Computed values

Calculations on In substituting for Zn in Cu2ZnO4 in Fddd (1 in 4) with PBEsol yield a lattice parameter a of 7.661 Å, a b of 7.729 Å, a lattice parameter c of 10.56 Å, an average distance from the dopant site to its 4 nearest neighbors of 2.070 Å and a volume change per atom of 2.498 %.
With PBEsol, we obtain for Sb_Sn (next to 3 Au, 2 Pd and 2 Sn) in InPdAu3Sn3 in Pm (Sb doping level: 8.33%) (remark: doubtful: the cells may differ in a second way, such as a distortion that only some of them made, so their differences needn't come from the stated change) a lattice parameter a of 5.427 Å, a b of 4.343 Å, a lattice parameter c of 14.55 Å, an average distance from the dopant site to its 7 nearest neighbors of 2.900 Å and a volume change per atom of -0.456 %.
With PBE, we obtain for Si substituting for Ge (site 2 of 2) in HfZrGe2O8 in I-4 (1 in 4) a lattice parameter a of 4.871 Å, a lattice parameter c of 10.65 Å, an average distance from the dopant site to its 4 nearest neighbors of 1.680 Å and a volume change per atom of -1.523 %.
With PBEsol, we obtain for In_Co in double perovskite Ba2CoWO6 (substituted fraction x = 1/4) a lattice parameter a of 8.091 Å, an average distance from the dopant site to its 6 nearest neighbors of 2.111 Å and a volume change per atom of 2.638 %.
With PBEsol, we obtain for Sb substituting for Ge in A15 Nb3Ge in Pm-3n (25% Sb) a lattice parameter a of 5.139 Å, an average distance from the dopant site to its 12 nearest neighbors of 2.926 Å and a volume change per atom of 2.128 %.
Calculations on magnesium oxide with r2SCAN yield a lattice parameter a of 4.195 Å, a volumetric mass density of 3.627 g/cc, a mean nearest-neighbour distance of 2.097 Å and an average distance from Mg to its 6 nearest neighbors of 2.097 Å. Experiment gives it a = 4.213 Å (face-centred cubic) and a density of 3.58 g/cm³ (magnesia).
Calculations on GaAlS3 in P-1 with PBE yield a lattice parameter a of 3.643 Å, a b of 7.033 Å and a lattice parameter c of 7.963 Å.
Calculations on Mn_Cr in TiCrO4 in Cmmm (substituted fraction x = 1/4) with PBE yield a lattice parameter a of 6.431 Å, a b of 6.473 Å, a lattice parameter c of 2.936 Å, an average distance from the dopant site to its 6 nearest neighbors of 1.916 Å and a volume change per atom of -0.392 %.
Calculations on S_As in NaMgAs in P4/nmm (substituted fraction x = 1/8) with PBE yield a lattice parameter a of 4.426 Å, a lattice parameter c of 7.207 Å, an average distance from the dopant site to its 9 nearest neighbors of 3.071 Å and a volume change per atom of 0.530 %.
With r2SCAN, we obtain for TaSiC2 in P3m1 a lattice parameter a of 3.210 Å and a lattice parameter c of 5.521 Å.
Calculations on W4S7Se in P3m1 with PBE+D3(BJ) yield a lattice parameter a of 3.168 Å and a lattice parameter c of 24.41 Å.
With PBE, we obtain for O_N (next to 1 C) in Y2CN3Br in Cmmm (O doping level: 16.7%) a lattice parameter a of 9.381 Å, a b of 13.61 Å, a lattice parameter c of 3.742 Å, a d_avg (doped site to nearest atom) of 1.216 Å and a volume change per atom of 4.415 %.
Calculations on ordered W0.5Mo0.5Te1.25Se0.75 in Cm with PBE+D3(BJ) yield a lattice parameter a of 27.53 Å, a b of 3.414 Å, a lattice parameter c of 5.894 Å and a lattice parameter β (conventional cell) of 101.3 deg.
Calculations on ordered In0.5Ga1.5BP3 in P3m1 with PBEsol yield a lattice parameter a of 3.654 Å and a lattice parameter c of 18.56 Å.
Calculations on sulvanite-type copper niobium sulfide with PBE yield a lattice parameter a of 5.541 Å, a volumetric mass density of 4.020 g/cc, a mean nearest-neighbour distance of 2.340 Å and an average distance from S to its 4 nearest neighbors of 2.360 Å. Measurements on it find a = 5.5 Å (X-ray diffraction).
Calculations on Hg substituting for Al in Cu2GaAlS4 in I-4 (1 in 4) with PBE yield a lattice parameter a of 5.370 Å, a lattice parameter c of 10.76 Å, an average distance from the dopant site to its 4 nearest neighbors of 2.529 Å and a volume change per atom of 2.150 %.
With PBEsol, we obtain for Sn_P (site 1 of 3) in ordered GaP0.75As0.25 in R3m (substituted fraction x = 1/12) a lattice parameter a of 3.904 Å, a lattice parameter c of 38.56 Å, an average distance from the dopant site to its 4 nearest neighbors of 2.549 Å and a volume change per atom of 2.355 %.
Calculations on In substituting for Pb in PbSnTe2 in Pmma (25% In) with PBEsol yield a lattice parameter a of 7.805 Å, a b of 4.360 Å, a lattice parameter c of 7.578 Å, an average distance from the dopant site to its 6 nearest neighbors of 3.187 Å and a volume change per atom of -1.622 %.
Calculations on P_Br in ScV2N2Br in P-6m2 (substituted fraction x = 1/4) with PBE yield a lattice parameter a of 3.107 Å, a lattice parameter c of 9.327 Å, an average distance from the dopant site to its 2 nearest neighbors of 2.283 Å and a volume change per atom of -1.568 %.
With PBE+D3(BJ), we obtain for As substituting for Te (next to 2 Bi and 1 Sb) in BiSbSeTe2 in P21/m (25% As) a lattice parameter a of 7.188 Å, a b of 4.184 Å, a lattice parameter c of 9.915 Å, an average distance from the dopant site to its 3 nearest neighbors of 2.800 Å and a volume change per atom of -5.365 %.
With r2SCAN, we obtain for AgY in Pm-3m a lattice parameter a of 3.628 Å, a volumetric mass density of 6.845 g/cc, a mean nearest-neighbour distance of 3.142 Å and a minimum interatomic distance of 3.142 Å. Experiment gives AgY (Pm-3m) a = 3.619 Å (300 K).
Calculations on Pd substituting for Cu (12-fold site) in Cu2Sb in P4/nmm (1 in 16) with PBE yield a lattice parameter a of 4.042 Å, a lattice parameter c of 6.174 Å, an average distance from the dopant site to its 12 nearest neighbors of 2.767 Å and a volume change per atom of 0.788 %.
Calculations on LaFeSi in P4/nmm with PBEsol yield a lattice parameter a of 4.045 Å, a lattice parameter c of 7.025 Å, a volumetric mass density of 6.437 g/cc, a mean nearest-neighbour distance of 2.531 Å and an average distance from Fe to its 4 nearest neighbors of 2.304 Å. In experiments on it, a = 4.062, c = 7.179 Å (PbFCl type).
With PBE, we obtain for HfNi2Si2 in I4/mmm a lattice parameter a of 3.752 Å, a lattice parameter c of 9.689 Å, a volumetric mass density of 8.570 g/cc, a mean nearest-neighbour distance of 2.391 Å and a minimum interatomic distance of 2.266 Å.
With PBE, we obtain for Al_Si (next to 4 Ge) in ordered Si0.5Ge0.5 in Pm (substituted fraction x = 1/16) a lattice parameter a of 6.557 Å, a b of 3.940 Å, a lattice parameter c of 6.873 Å, an average distance from the dopant site to its 4 nearest neighbors of 2.473 Å and a volume change per atom of 0.626 %.
Calculations on Hf3S2Se2Te2 in C2/m with rev-vdW-DF2 yield a lattice parameter a of 14.44 Å, a b of 3.772 Å, a lattice parameter c of 9.416 Å, a volumetric mass density of 6.956 g/cc, a mean nearest-neighbour distance of 2.649 Å and a lattice parameter β (conventional cell) of 109.5 deg.
Calculations on ordered ZnS0.5Se0.5 in Pmc21 with PBEsol yield a lattice parameter a of 3.881 Å, a b of 6.723 Å, a lattice parameter c of 6.373 Å, a volumetric mass density of 4.830 g/cc, a mean nearest-neighbour distance of 2.352 Å and a minimum interatomic distance of 2.322 Å.
With PBE, we obtain for C_N (next to 1 Ga and 3 In) in ordered In0.5Ga0.5N in R3m (substituted fraction x = 1/14) a lattice parameter a of 3.388 Å, a lattice parameter c of 16.82 Å, an average distance from the dopant site to its 4 nearest neighbors of 2.096 Å and a volume change per atom of 0.621 %.
Calculations on zinc indium selenide in I-4 (biaxially strained by -1% in the (001) plane) with PBE yield a lattice parameter a of 5.751 Å and a lattice parameter c of 11.88 Å. Experimentally, unstrained ZnIn2Se4 (defect chalcopyrite, I-4) has a = 5.69, c = 11.4 Å (298 K).
With PBE+D3(BJ), we obtain for P_S in ordered In0.5Ga0.5S0.25Se0.75 in P3m1 (substituted fraction x = 1/4) a lattice parameter a of 3.864 Å, a lattice parameter c of 16.02 Å, an average distance from the dopant site to its 3 nearest neighbors of 2.379 Å and a volume change per atom of -0.778 %.
With PBEsol, we obtain for Hf2ZrTi4N7 in I4mm a lattice parameter a of 3.088 Å and a lattice parameter c of 30.48 Å.
With PBEsol, we obtain for Si_P in Ca3P2O8 in R-3m (Si doping level: 12.5%) a lattice parameter a of 5.255 Å, a lattice parameter c of 18.58 Å, an average distance from the dopant site to its 4 nearest neighbors of 1.632 Å and a volume change per atom of 0.698 %.